{"compound": "tin oxide (SnO)", "space_group": "Pmn21, #31", "system": "two-dimensional crystal, 2 layers", "method": "r2SCAN+rVV10", "computed bandgap [eV]": 2.40, "observed": "SnO (P4/nmm): optical gap 4.2 eV (nanostructure, 1 layer, electron energy-loss onset)"}
{"compound": "calcium zirconium sulfide (CaZrS3)", "space_group": "R32, #155", "method": "HSE06@PBE", "computed bandgap [eV]": 2.62}
{"compound": "IrCo intermetallic", "system": "thin (001)-oriented layer, about 9 Å thick ({311} on the underlying cubic axes)", "method": "GGA-PBEsol", "computed bandgap [eV]": 0.00}
{"compound": "TaTiAl8 intermetallic", "space_group": "P2/m, #10", "method": "r²SCAN", "computed bandgap [eV]": 0.00}
{"compound": "Mg3Cd3Te5Se", "space_group": "Cm", "method": "PBE0@PBE", "computed bandgap [eV]": 2.77}
{"compound": "indium gallium telluride (In3GaTe4)", "space_group": "Pm, #6", "system": "two-dimensional crystal, 2 layers", "method": "r2SCAN+rVV10", "computed bandgap [eV]": 1.20}
{"compound": "TiTaRe2 intermetallic", "space_group": "Fm-3m, #225", "method": "r²SCAN", "computed bandgap [eV]": 0.00}
{"compound": "Sb2Te3", "space_group": "R-3m, #166", "system": "two-dimensional crystal, 1 layer", "method": "PBE+D4", "computed bandgap [eV]": 0.75, "observed": "bulk Sb2Te3 (tetradymite, R-3m): band gap 0.3 eV (298 K)"}
{"compound": "lanthanum niobium oxide (LaNbO4)", "space_group": "I41/a, #88", "system": "(001) slab, 5.9 Å film", "method": "GGA-PBE", "computed bandgap [eV]": 4.21, "observed": "LaNbO4 (C2/c): optical gap 4.35 eV (from a fit that allows for excitons, at an unstated temperature, by diffuse reflectance, on a powder)"}
{"compound": "Ti3Al intermetallic", "space_group": "P63/mmc, #194", "method": "r²SCAN", "computed bandgap [eV]": 0.00, "observed": "band gap 0 eV (metallic, no gap)"}
{"compound": "Rb2SiF6", "space_group": "Fm-3m", "method": "HSE06@PBE", "computed bandgap [eV]": 9.60}
{"compound": "NiCu2Al intermetallic", "space_group": "R-3m, #166", "system": "(11-20) slab, 3.9 Å film", "method": "GGA-PBEsol", "computed bandgap [eV]": 0.00}
{"compound": "HfSeS", "space_group": "P3m1, #156", "system": "two-dimensional crystal, 3 layers", "method": "LAK", "computed bandgap [eV]": 1.13}
{"compound": "magnesium zinc oxide (MgZn2O3)", "space_group": "P3m1, #156", "method": "LDA", "computed bandgap [eV]": 1.15, "observed": "MgZn2O3 (alloy, P63mc): band gap 3.99 eV (film, optical transmission)"}
{"compound": "bismuth tantalum sulfide (BiTaS4)", "space_group": "Cm, #8", "system": "two-dimensional crystal, 3 layers", "method": "GGA-PBE", "computed bandgap [eV]": 0.00}
{"compound": "rutile-type SiO2", "method": "vdW-DF2", "computed bandgap [eV]": 5.79, "observed": "optical gap 8.75 eV (single crystal, 290 K, optical absorption threshold)"}